Simulation summary

| Formula | Space group | experimental value | Method | ΔHf [eV/atom] |
|---|---|---|---|---|
| Lu3H2O3F | Imm2 | - | r2SCAN+rVV10 | -3.1 |
| RbSrCl3 | Pnma | - | DFT-r2SCAN | -2.6 |
| Pt3Bi2Se2 | I213 | - | DFT-r2SCAN | -0.3 |
| N2SeS2O2 | C2/c | - | r2SCAN+D4 | -0.1 |
| Ca2Lu2O5 | R-3m | - | DFT-r2SCAN | -3.5 |
| cesium strontium chloride | Cmcm | - | DFT-r2SCAN | -2.6 |
| HgZnGeS4 | I-4 | - | DFT-PBEsol | -0.4 |
| gupeiite (triiron silicide) | - | formation enthalpy -0.267 eV per atom (at 298 K, by metal solution calorimetry) | DFT-r2SCAN | -0.2 |